Task: estimate the DFT-PBEsol result for USn3 [Pm-3m] (remark: not the ground state).
Answer: E_form -0.15 eV/atom
When it is measured, the formation enthalpy is -96.6 kJ/mol (298 K).

Q: What does DD-RSH-CAM give for V_La⁰ in Ba2La2NiTe2O12 [R-3] (calculated in a cell of 38 atoms)?
A: The calculated largest eigenvalue gap in the neighborhood of the Fermi level is 2.481 eV, the calculated HOMO-LUMO energy gap ΔE_HL is 1.318 eV, the net spin magnetisation per cell is 7 Bohr magnetons and the largest single-site spin moment (m_max) is 1.873 Bohr magnetons.

Task: estimate the DFT-r2SCAN result for MnBi2Se4 [I4_1/amd].
Answer: largest single-site spin moment (m_max) 4.265 Bohr magnetons
In the lab, MnBi2Se4 (C2/m) shows an ordered moment of 3.45 μB (single crystal, for Mn, 4.2 K, single-crystal neutron diffraction).

Task: estimate the DFT-r2SCAN result for the (110) surface of Sc4FeAl3 [P4/mmm] (4.5 Å film).
Answer: N(E) within ~0.2 eV of E_F 0.653 states/eV per atom

Task: estimate the DFT-r2SCAN result for SrInClBr2 [P21/m].
Answer: E_form -1.93 eV/atom

Task: estimate the DFT-PBEsol result for the (110) surface of BaZnIn4 [Cmcm] (4.5 Å film).
Answer: N(E) within ~0.2 eV of E_F 0.622 states/eV per atom

Q: What does vdW-DF3-opt2 give for NiAs-type titanium monosulfide?
A: The N(E) within ~0.4 eV of E_F is 0.643 states/eV per atom.

Q: What does HISS give for Zr5TiC6 [C2/m]?
A: The N(E) within ~0.4 eV of E_F is 0.091 states/eV per atom.

Task: estimate the DFT-r2SCAN result for V_Cu⁰ (site 1 of 3) in Sr2Cu4InGe3 [P-4m2] (pure-element reservoirs, 30-atom supercell) (remark: doubtful).
Answer: E_form 0.93 eV

Q: What does DFT-HSE06 give for a neutral Zn interstitial in Mg2Zn2S3Te [P3m1] (32-atom cell)?
A: The calculated HOMO-LUMO energy gap ΔE_HL is 0.017 eV.

Q: What does DFT (LDA) give for AgCrO3F [C2/m]?
A: The calculated E_gap is 1.77 eV.

Q: What does DFT-r2SCAN give for a neutral Cu vacancy (site 1 of 3) in Au3Cu5 [Cmmm] (32-atom cell, Cu-rich)?
A: The E_form is 0.83 eV.

Task: estimate the PET-MAD-S 1.6 (machine-learned potential) result for AgCuIn2S4 [I-42m].
Answer: volume 22.8 Å^3/atom

Q: What does DFT (LDA) give for the (110) surface of FeNi3P2 [C2/c] (film 13.5 angstroms in thickness) (remark: doubtful: it includes the strain energy of another functional's geometry)?
A: The surface energy γ is 1.80 J/m^2.

Task: estimate the DFT-PBEsol result for Rh4Pt5 [I4/mmm].
Answer: volume 14.3 Å^3/atom

Task: estimate the N12 result for V_Ti⁰ (15-fold site) in Ti3AlO [Cmcm] (calculated in a cell of 30 atoms).
Answer: N(E) within ~0.4 eV of E_F 0.689 states/eV per atom

Q: What does r2SCAN+rVV10 give for the (110) surface of Mn2FeSn [F-43m] (film 8.4 angstroms in thickness)?
A: The surface energy γ is 1.10 J/m^2.

Q: What does DFT-PBEsol give for a neutral C interstitial in HfWRuC [P-6m2] (32-atom cell)?
A: The N(E) within ~0.4 eV of E_F is 0.519 states/eV per atom.

Q: What does DFT-HSE06 give for RhPd2In6 [P-3m1]?
A: The calculated E_gap is 0.00 eV.

Task: estimate the r2SCAN+rVV10 result for Fe3Co4 [I4/mmm].
Answer: N(E) within ~0.4 eV of E_F 0.408 states/eV per atom, electron spin polarization in an energy window around E_F -36.30 % and largest single-site spin moment (m_max) 3.073 Bohr magnetons

Q: What does DFT-r2SCAN give for Co_Zn in B3 zinc oxide (1/16 substitution)?
A: The net spin magnetisation per cell is 3.032 Bohr magnetons and the largest single-site spin moment (m_max) is 2.608 Bohr magnetons.

Task: estimate the rev-vdW-DF2 result for Ca3Pt2Ga9 [C2/m].
Answer: N(E) within ~0.4 eV of E_F 0.327 states/eV per atom

Task: estimate the DFT-r2SCAN result for the (001) surface of YSc2Te4 [C2/m] (film 12.8 angstroms in thickness).
Answer: surface energy γ 0.92 J/m^2

Task: estimate the DFT-PBEsol result for a (110)-oriented film of Ga2NP (film thickness ~9 Å, plane indexed on the ordered lattice, As replacing the outermost P atoms).
Answer: mean nearest-neighbour distance 2.012 Å, thickness between the outermost atoms 8.244 Å and shortest interatomic distance between a substituted site and the remainder of the film 2.344 Å